At the r2SCAN+D4 level, Zn2Ga3AlO8 [R-3m] (-1.5% biaxial strain in the (0001) plane) shows a direction-averaged optical dielectric constant of 3.658, an orientationally averaged refractive index in the long-wavelength limit of 1.913 and a n<sub>e</sub> − n<sub>o</sub> of -0.003.

According to evGW@r2SCAN, magnesium carbodiimide (MgCN<sub>2</sub>) [R-3m] has a calculated VBM–CBM gap of 7.15 eV.

At the r2SCAN meta-GGA level, NbHfCN [I-4m2] shows an electronic DOS in a window of about ±0.2 eV centered on the Fermi energy of 0.267 states/eV per atom.

At the r2SCAN meta-GGA level, GaAl6BN8 [F-43m] shows a calculated smallest direct gap of 3.826 eV.

According to GGA-PBEsol, fergusonite LaNbO4 [C2/c] (+1.2% biaxial strain in the (001) plane) (remark: without LO-TO splitting) has a highest optical phonon frequency at Γ of 784 1/cm. In the lab, unstrained LaNbO4 (monoclinic fergusonite, C2/c) shows a highest zone-centre phonon of 803.4 cm⁻¹ (powder, 300 K, Raman spectroscopy).

According to GGA-PBEsol, CaYPtGa [Amm2] (remark: without LO-TO splitting) has a highest optical phonon frequency at Γ of 215 1/cm.

According to vdW-DF-cx, Ca<sub>6</sub>Sn<sub>2</sub>O [Fm-3m] (remark: doubtful: the gap is so narrow that the bands may be inverted) has a CBM effective mass of 0.09 m_0.

According to r2SCAN+D3(BJ), Hf<sub>2</sub>PtSe<sub>3</sub>Te<sub>3</sub> [Cm] (-3% uniaxial strain along [010], other dimensions held) has an average distance from each atom to its closest neighbor of 2.639 Å, a shortest Te–neighbor distance in the first coordination shell of 2.681 Å and a longest Te bond length in the first coordination shell of 2.930 Å.